DFT results

aluminum orthoniobate (AlNbO4) (#13)
functional: DFT (PBEsol)
Voigt–Reuss–Hill shear modulus: 91.96 GPa
Young's modulus (Voigt–Reuss–Hill average): 240.9 GPa
Poisson's ratio from the Hill-averaged bulk and shear moduli: 0.310
polycrystalline P-wave velocity: 8.102 km/s
isotropic aggregate V_S: 4.254 km/s

Mg2CdSbCl3 (#123)
functional: DFT (PBE)
Voigt–Reuss–Hill shear modulus: 23.10 GPa
Young's modulus (Voigt–Reuss–Hill average): 58.76 GPa
elastic modulus C11: 76.97 GPa
elastic modulus C12: 19.29 GPa
elastic modulus C13: 25.70 GPa
elastic modulus C33: 94.37 GPa

Ba2ZrPbO6 (Fm-3m)
functional: optB88-vdW
Voigt–Reuss–Hill shear modulus: 79.38 GPa
Young's modulus (Voigt–Reuss–Hill average): 198.6 GPa
elastic modulus C11: 255.6 GPa
elastic modulus C12: 71.26 GPa
elastic modulus C44: 71.83 GPa

Sc4InN5 (I4/mmm)
functional: DFT (PBE)
Voigt–Reuss–Hill shear modulus: 133.8 GPa
Young's modulus (Voigt–Reuss–Hill average): 324.8 GPa
elastic modulus C11: 390.0 GPa
elastic modulus C12: 73.77 GPa
elastic modulus C13: 112.2 GPa

Sr2SnNbO6 (#25)
functional: SevenNet-0 (machine-learned potential)
remark: doubtful
Voigt–Reuss–Hill shear modulus: 69.87 GPa
Young's modulus (Voigt–Reuss–Hill average): 179.8 GPa
Poisson's ratio from the Hill-averaged bulk and shear moduli: 0.286
polycrystalline P-wave velocity: 6.375 km/s
isotropic aggregate V_S: 3.487 km/s
Debye temperature from elastic constants: 480.9 K

Bi5PSe3Te3 (#156)
functional: rVV10
Voigt–Reuss–Hill shear modulus: 22.24 GPa
Young's modulus (Voigt–Reuss–Hill average): 56.12 GPa
elastic modulus C11: 78.97 GPa
elastic modulus C12: 23.54 GPa
elastic modulus C13: 26.97 GPa
elastic modulus C33: 48.44 GPa

cubic lanthanum aluminum oxide
functional: DFT (PBE)
Voigt–Reuss–Hill shear modulus: 128.5 GPa
Young's modulus (Voigt–Reuss–Hill average): 315.1 GPa
elastic modulus C11: 326.8 GPa
elastic modulus C12: 124.4 GPa
elastic modulus C44: 150.8 GPa

GeSiO3 (#221)
functional: DFT (PBE)
Voigt–Reuss–Hill shear modulus: 127.9 GPa
Young's modulus (Voigt–Reuss–Hill average): 321.7 GPa
elastic modulus C11: 317.5 GPa
elastic modulus C12: 172.4 GPa
elastic modulus C44: 187.0 GPa

Ga4SnSiO10 (Amm2)
functional: SevenNet-0+D3(BJ) (machine-learned potential)
Voigt–Reuss–Hill shear modulus: 64.93 GPa
Young's modulus (Voigt–Reuss–Hill average): 174.1 GPa

Pd5AuSn2 (#38)
functional: SevenNet-0 (machine-learned potential)
Voigt–Reuss–Hill shear modulus: 16.49 GPa
Young's modulus (Voigt–Reuss–Hill average): 47.50 GPa
Poisson's ratio from the Hill-averaged bulk and shear moduli: 0.441
polycrystalline P-wave velocity: 3.630 km/s
isotropic aggregate V_S: 1.183 km/s
Debye temperature from elastic constants: 155.8 K

wurtzite SiGe (P63mc)
functional: SevenNet-0 (machine-learned potential)
Voigt–Reuss–Hill shear modulus: 32.41 GPa
Young's modulus (Voigt–Reuss–Hill average): 85.29 GPa
total energy with respect to the Pmm2 structure: 11.69 meV atom⁻¹

monoclinic disilver telluride
functional: SevenNet-0 (machine-learned potential)
Voigt–Reuss–Hill shear modulus: 11.09 GPa
Young's modulus (Voigt–Reuss–Hill average): 30.96 GPa
Poisson's ratio from the Hill-averaged bulk and shear moduli: 0.395
polycrystalline P-wave velocity: 2.816 km/s
isotropic aggregate V_S: 1.172 km/s
Debye temperature from elastic constants: 137.8 K
observed: Debye temperature = 150 K (α, monoclinic, 80 K)

HfSi4C5 (#82)
functional: GFN1-xTB (tight binding)
Voigt–Reuss–Hill shear modulus: 87.86 GPa
Young's modulus (Voigt–Reuss–Hill average): 226.4 GPa
elastic modulus C11: 270.4 GPa
elastic modulus C12: 126.0 GPa
elastic modulus C13: 137.8 GPa

ordered Cd0.75Hg0.25S (#215), in the Cd3HgSe4 lattice
functional: Stillinger-Weber (force field)
Voigt–Reuss–Hill shear modulus: 32.43 GPa
Young's modulus (Voigt–Reuss–Hill average): 78.48 GPa
elastic modulus C11: 80.41 GPa
elastic modulus C12: 27.47 GPa
elastic modulus C44: 37.14 GPa
Poisson's ratio from the Hill-averaged bulk and shear moduli: 0.210

CuCoNi2 (#166)
functional: EAM (force field)
Voigt–Reuss–Hill shear modulus: 74.51 GPa
Young's modulus (Voigt–Reuss–Hill average): 193.6 GPa
elastic modulus C11: 287.3 GPa
elastic modulus C12: 111.5 GPa
elastic modulus C13: 86.45 GPa
elastic modulus C33: 302.1 GPa

ScInTe2H2 (#25)
functional: SevenNet-l3i5 (machine-learned potential)
remark: doubtful: it relaxed to a cell whose proportions differ from the given one's by over 8%
Voigt–Reuss–Hill shear modulus: 14.17 GPa
Young's modulus (Voigt–Reuss–Hill average): 38.80 GPa

lithium indium ditelluride (LiInTe2) (#160)
functional: PET-OMat-S (machine-learned potential)
Voigt–Reuss–Hill shear modulus: 3.38 GPa
Young's modulus (Voigt–Reuss–Hill average): 9.61 GPa
elastic modulus C11: 38.34 GPa
elastic modulus C12: 25.23 GPa
elastic modulus C13: 10.79 GPa
elastic modulus C33: 24.66 GPa

ScTaP2 (#164)
functional: PET-MAD-S 1.6 (machine-learned potential)
Voigt–Reuss–Hill shear modulus: 78.75 GPa
Young's modulus (Voigt–Reuss–Hill average): 196.2 GPa
elastic modulus C11: 207.7 GPa
elastic modulus C12: 78.51 GPa
elastic modulus C13: 91.35 GPa
elastic modulus C33: 223.1 GPa

SnHf2N4 (#74)
functional: PET-MAD-S 1.6 (machine-learned potential)
Voigt–Reuss–Hill shear modulus: 92.31 GPa
Young's modulus (Voigt–Reuss–Hill average): 240.1 GPa
Poisson's ratio from the Hill-averaged bulk and shear moduli: 0.301
polycrystalline P-wave velocity: 5.803 km/s
isotropic aggregate V_S: 3.098 km/s
Debye temperature from elastic constants: 436.9 K

boron nitride (BN) (#187)
functional: rev-vdW-DF2
Voigt–Reuss–Hill shear modulus: 96.28 GPa
Young's modulus (Voigt–Reuss–Hill average): 235.0 GPa
elastic modulus C11: 889.1 GPa
elastic modulus C12: 201.3 GPa
elastic modulus C13: -0.49 GPa
observed: BN (cubic, F-43m): shear modulus = 409 GPa; BN (phase not stated): Young's modulus = 82.7 GPa (ceramic, 294 K, 0 to 5% porosity)

cesium cadmium tribromide (CsCdBr3) (#221), in the CsPbBr3 lattice
functional: PBEsol+D3
Voigt–Reuss–Hill shear modulus: 8.74 GPa
Young's modulus (Voigt–Reuss–Hill average): 20.88 GPa
elastic modulus C11: 21.17 GPa
elastic modulus C12: 6.53 GPa
elastic modulus C44: 9.83 GPa
observed: unstrained CsCdBr3 (P63/mmc): shear modulus = 4.5 GPa (single crystal, G44=G55, approximate)

Ga5P2As2Sb (#44)
functional: PET-MAD-S 1.6 (machine-learned potential)
Voigt–Reuss–Hill shear modulus: 41.79 GPa
Young's modulus (Voigt–Reuss–Hill average): 103.3 GPa
Poisson's ratio from the Hill-averaged bulk and shear moduli: 0.236
Vickers hardness (empirical model): 6.311 GPa
polycrystalline P-wave velocity: 4.939 km/s
isotropic aggregate V_S: 2.903 km/s

RbMg2BO3F2 (R32)
functional: SevenNet-l3i5 (machine-learned potential)
Voigt–Reuss–Hill shear modulus: 16.34 GPa
Young's modulus (Voigt–Reuss–Hill average): 40.60 GPa
elastic modulus C11: 92.59 GPa
elastic modulus C12: 36.10 GPa
elastic modulus C13: 9.15 GPa
elastic modulus C33: 19.28 GPa

ZnCrTe2 (#47)
functional: MACE-MPA-0 (machine-learned potential)
remark: not the ground state
Voigt–Reuss–Hill shear modulus: 28.21 GPa
Young's modulus (Voigt–Reuss–Hill average): 72.52 GPa
maximum phonon frequency at Γ (simulation cell): 159.2 1/cm
Poisson's ratio from the Hill-averaged bulk and shear moduli: 0.285
polycrystalline P-wave velocity: 3.811 km/s
isotropic aggregate V_S: 2.088 km/s

Ni3Pd (R-3m)
functional: MACE-MPA-0 (machine-learned potential)
Voigt–Reuss–Hill shear modulus: 86.30 GPa
Young's modulus (Voigt–Reuss–Hill average): 226.5 GPa
elastic modulus C11: 335.0 GPa
elastic modulus C12: 148.7 GPa
elastic modulus C13: 121.9 GPa
elastic modulus C33: 352.2 GPa

fluorite-type SnO2 (Fm-3m)
functional: r2SCAN meta-GGA
Voigt–Reuss–Hill shear modulus: 68.28 GPa
Young's modulus (Voigt–Reuss–Hill average): 186.2 GPa
elastic modulus C11: 553.4 GPa
elastic modulus C12: 63.74 GPa
elastic modulus C44: 17.64 GPa
observed: SnO2 (P42/mnm): shear modulus = 101 GPa (single crystal, Voigt-Reuss-Hill average of ultrasonic elastic constants), Young's modulus = 262 GPa (single crystal, Voigt-Reuss-Hill average of ultrasonic elastic constants)

GaSb (P63/mmc)
functional: PET-OMat-S (machine-learned potential)
Voigt–Reuss–Hill shear modulus: 8.00 GPa
Young's modulus (Voigt–Reuss–Hill average): 22.89 GPa
energy relative to wurtzite: 204.8 meV atom⁻¹
observed: GaSb (F-43m): shear modulus = 34 GPa (polycrystal, 298 K), Young's modulus = 85 GPa (polycrystal, 298 K)

ordered Sn0.5Ge0.5 (#186)
functional: r2SCAN meta-GGA
Voigt–Reuss–Hill shear modulus: 36.00 GPa
Young's modulus (Voigt–Reuss–Hill average): 88.75 GPa
elastic modulus C11: 107.9 GPa
elastic modulus C12: 33.33 GPa
elastic modulus C13: 22.62 GPa
elastic modulus C33: 125.5 GPa

AgCuI2 (#156)
functional: GFN1-xTB (tight binding)
Voigt–Reuss–Hill shear modulus: 12.45 GPa
Young's modulus (Voigt–Reuss–Hill average): 34.30 GPa
elastic modulus C11: 62.58 GPa
elastic modulus C12: 37.80 GPa
elastic modulus C13: 35.64 GPa

TaNbC2 (P-6)
functional: PET-MAD-S 1.6 (machine-learned potential)
Voigt–Reuss–Hill shear modulus: 137.1 GPa
Young's modulus (Voigt–Reuss–Hill average): 349.9 GPa
elastic modulus C11: 413.6 GPa
elastic modulus C12: 208.0 GPa
elastic modulus C13: 127.8 GPa
elastic modulus C33: 600.8 GPa

Co2Pd2Si3Ge (#6)
functional: PET-OMat-S (machine-learned potential)
Voigt–Reuss–Hill shear modulus: 67.92 GPa
Young's modulus (Voigt–Reuss–Hill average): 178.3 GPa
Poisson's ratio from the Hill-averaged bulk and shear moduli: 0.313
polycrystalline P-wave velocity: 5.830 km/s
isotropic aggregate V_S: 3.042 km/s
Debye temperature from elastic constants: 422.6 K

YSc6GaN8 (Pm)
functional: SevenNet-l3i5 (machine-learned potential)
Voigt–Reuss–Hill shear modulus: 115.0 GPa
Young's modulus (Voigt–Reuss–Hill average): 286.2 GPa